DFT results

Compound & Space group & experimental value & Method & Remark & Result \\
\hline
zinc-blende CdS & F-43m & CdS (P63mc): bulk modulus = 60.7 GPa & r2SCAN+rVV10 & - & bulk modulus B 63 GPa \\
cubic NbC (100) grown on monoclinic ScTaO$_4$ (010) & - & - & r2SCAN+rVV10 & - & smallest cross-interface atomic separation 2.23 Å; interface dipole barrier 0.347 eV \\
cubic Laves phase LuIr$_2$ (111)/orthorhombic Ba$_5$Sb$_4$ (201) & - & - & r2SCAN+rVV10 with HSE06 band edges & this method failed a lab check: a barrier's change between two metals on one substrate & Φ$_{Bn}$ 0.170 eV; Φ$_{Bp}$ 0.543 eV \\
AlWSi & P3$_2$12, trigonal & - & r2SCAN meta-GGA & - & mass per unit volume 9.34 g/cm3; formation energy with respect to competing phases 0 meV/atom; energy of cohesion 5.66 eV atom⁻¹; N(E$_F$) 0.49 per eV per atom \\
Fm-3m Al(111) on R-3m Ba3As2O8(0001), fit 2 & - & - & r2SCAN+rVV10 & - & smallest cross-interface atomic separation 1.82 Å; interface dipole barrier 1.84 eV \\
P63/mmc SrIn2P2(0001) on P-6m2 InSe(0001) & - & - & r2SCAN+rVV10 with HSE06 band edges & - & valence band offset ΔE$_v$ (positive if lower in InSe) 0.968 eV; conduction band offset ΔE$_c$ (positive if lower in InSe) 0.869 eV \\
Fm-3m Rb2O(100) on Fd-3m Si(100), fit 4 & - & - & r2SCAN+rVV10 & - & work of separation W$_{sep}$ 0.619 J m⁻²; smallest cross-interface atomic separation 3.43 Å; interface dipole barrier -3.12 eV \\
A15 Nb$_3$Au (100)/orthorhombic CaTiO$_3$ (010) & - & - & r2SCAN+rVV10 with HSE06 band edges & this method failed a lab check: a barrier's change between two metals on one substrate & Φ$_{Bn}$ 0.243 eV; Φ$_{Bp}$ 3.68 eV \\
cubic BP (110) grown on chalcopyrite AgGaTe$_2$ (101) & - & - & r2SCAN+rVV10 & - & work of separation W$_{sep}$ 0.713 J m⁻²; smallest cross-interface atomic separation 2.10 Å; interface dipole barrier 0.240 eV \\
Ir (111) deposited on YVO$_4$ (110) & - & - & r2SCAN+rVV10 with HSE06 band edges & - & Φ$_{Bn}$ 0.718 eV \\
γ-KNO$_3$ (11$\bar{2}$0)/cubic ZnTe (110) heterostructure & - & - & r2SCAN+rVV10 with HSE06 band edges & - & valence band offset ΔE$_v$ (positive if lower in ZnTe) -3.69 eV; conduction band offset ΔE$_c$ (positive if lower in ZnTe) -0.666 eV \\
2D heterostructure ZnPS$_3$/HfS$_2$ & - & - & r2SCAN+rVV10 with HSE06 band edges & - & conduction band offset ΔE$_c$ (positive if lower in HfS$_2$) 1.54 eV \\
tetragonal Ta$_2$B (001) grown on tetragonal Ba$_3$TiS$_5$ (001) & - & - & r2SCAN+rVV10 & - & smallest cross-interface atomic separation 2.62 Å; interface dipole barrier 1.46 eV \\
I41/amd TiO2(101) on F-43m GaN(110) & - & - & r2SCAN+rVV10 & - & work of separation W$_{sep}$ 0.827 J m⁻²; smallest cross-interface atomic separation 1.92 Å; interface dipole barrier 0.105 eV \\
Im-3m Ta(100) on Ibam Ba2ZnSb2(010) & - & - & r2SCAN+rVV10 with HSE06 band edges & this method failed a lab check: a barrier's change between two metals on one substrate & Φ$_{Bn}$ 0.157 eV; Φ$_{Bp}$ 0.458 eV \\
tetragonal InGaSb$_2$ (112) [zincblende (110)]/orthorhombic KAuO$_2$ (010) heterostructure & - & - & r2SCAN+rVV10 with HSE06 band edges & - & valence band offset ΔE$_v$ (positive if lower in KAuO$_2$) 0.851 eV; conduction band offset ΔE$_c$ (positive if lower in KAuO$_2$) -1.94 eV \\